Computed values

ErBi2O4Cl (P4/mmm); hybrid DFT (HSE06); density 8.61 g/cc; formation energy ΔEcp relative to the most competing phases -65 meV/atom
Zn5Te4Se (P3m1); the study of doping limits (r2SCAN+rVV10, against HSE06's band edges); n-type dopability limit below the conduction-band minimum (CBM) -0.14 eV
SnSiO4 (I-4); hybrid DFT (HSE06); net spin moment 0.00 Bohr magnetons per atom
LaNi3Ge2(0001) (P63/mmc); DFT (r2SCAN) (remark: on the La side of (0001), next to La); r²SCAN co-adsorption energy of adjacent H2 fragments -1.83 eV
SrO2 (strontium peroxide) (I4/mmm); DFT (r2SCAN); position of the hole polaron level relative to the valence band edge 2.30 eV; self-trapping energy of the hole polaron 0.981 eV
Cd2TiO4 (Pbam); r2SCAN, harmonic; r2SCAN frequency of the lowest optical mode at Γ (negative values denote imaginary frequencies) -122 cm-1; highest q = 0 phonon frequency from the analytic part of the r2SCAN dynamical matrix 653 cm-1; lowest r2SCAN vibrational frequency among modes that double the unit cell (negative for an imaginary mode) -121 cm-1; phonon ω_min (r2SCAN, negative if imaginary, else 0) -122 cm-1; upper limit of the r2SCAN phonon spectrum 655 cm-1
Ni27AlSi26 (Pm-3m); DFT (r2SCAN); density 6.57 g/cc; cohesive energy 4.90 eV atom⁻¹; density of states at the Fermi level 0.223 per eV per atom
Mg4ZnO5 (C2/m); a hybrid's calculation of manganese's light (HSE06 ΔSCF on r2SCAN+U's structure, scaled to measurement); Mn²⁺ photoluminescence (PL) energy 1.663 eV
HfMoSi (Pnma), V_Hf^{×} center, under hafnium-rich conditions; DFT (r2SCAN); E_f 4.02 eV
LaNi2P2 (I4/mmm); DFT-PBEsol; shear modulus 85 GPa; tensile modulus 211 GPa
Y3HfIr4 (P4/mmm), compare: mixture; RPBE against the same mixture relaxed again; RPBE energy relative to the mixture of competing phases 4 meV/atom
NiAlSi(111) (F-43m); the study of adsorption in the RPA (on RPBE's orbitals and structures); RPA site-preference energy of CO (top minus best other site) -0.41 eV